C8H24Cl2AgN4O8 (P-1, #2) | TM | density of states within about 0.4 eV of the Fermi level 0.060 states/eV per atom
InSb4Te7 (P-3m1, #164) | MS2 | density of states within about 0.4 eV of the Fermi level 0.250 states/eV per atom
TiVMn4 (P-3m1, #164) | HSE03 | density of states within about 0.4 eV of the Fermi level 0.997 states/eV per atom
CoNiAl12 (P-1, #2), +2.4% [001] uniaxial strain, lateral dimensions fixed | r²SCAN | density of states within about 0.4 eV of the Fermi level 0.381 states/eV per atom
MnN (I4/mmm, #139), ε_biax = +2% in the (001) plane, all other strains zero | r²SCAN | density of states within about 0.4 eV of the Fermi level 0.295 states/eV per atom | largest spin moment on one atom 3.527 μB | orbital moment of the most magnetic element -0.006 μB | energy relative to the unstrained cell 10.58 meV/atom | mean in-plane stress, positive in tension 8.448 GPa; vs observed: unstrained MnN (theta-MnN, tetragonally distorted NaCl type, I4/mmm): ordered moment 3.3 μB (for Mn, 300 K, neutron powder diffraction)
ZrTiN2 (C2) | BLYP | density of states within about 0.4 eV of the Fermi level 0.427 states/eV per atom
Pb4Fe3O8F (P4/mmm, #123), under 3 GPa | r²SCAN | density of states within about 0.4 eV of the Fermi level 0.167 states/eV per atom | spin polarisation near the Fermi level -53.11 % | largest spin moment on one atom 4.081 μB
Cu2Co8In5Ga (I4/mmm, #139) | r²SCAN | density of states within about 0.4 eV of the Fermi level 0.748 states/eV per atom | spin polarisation near the Fermi level -50.08 % | largest spin moment on one atom 1.736 μB
Nb3Fe2Ni (I4/mmm, #139) | HSE | density of states within about 0.4 eV of the Fermi level 0.625 states/eV per atom | spin polarisation near the Fermi level 20.94 % | largest spin moment on one atom 2.732 μB
GaSb5Te9 (P3m1) | r2SCAN+D3(BJ) | density of states within about 0.4 eV of the Fermi level 0.185 states/eV per atom
HfTi3N2 (Imma) | v2-sregTM | density of states within about 0.4 eV of the Fermi level 0.474 states/eV per atom
NbS2 (P6_3/mmc, #194) | GFN1-xTB (tight binding) (remark: doubtful: it relaxed to a cell whose proportions differ from the given one's by over 8%) | density of states within about 0.4 eV of the Fermi level 0.917 states/eV per atom
SrTi2O4 (Cmcm, #63), at the lattice parameters of CaTi2O4 | r²SCAN | density of states within about 0.4 eV of the Fermi level 0.384 states/eV per atom
FeCo6Ga3 (P2_1/m, #11), uniaxially strained by +3% along [100] | r²SCAN | density of states within about 0.4 eV of the Fermi level 0.492 states/eV per atom | spin polarisation near the Fermi level -30.84 % | largest spin moment on one atom 3.065 μB | energy relative to the unstrained cell 7.168 meV/atom | uniaxial stress, positive in tension 6.310 GPa
BeAu2GeSe4 (Ama2, #40), at the lattice parameters of BeAg2GeSe4 | GGA-PBEsol | density of states within about 0.4 eV of the Fermi level 0.392 states/eV per atom
NbMoC2 (P-6m2, #187) | r2SCAN+D3(BJ)-ATM | density of states within about 0.4 eV of the Fermi level 0.494 states/eV per atom | energy relative to the P-62m order -11.63 meV/atom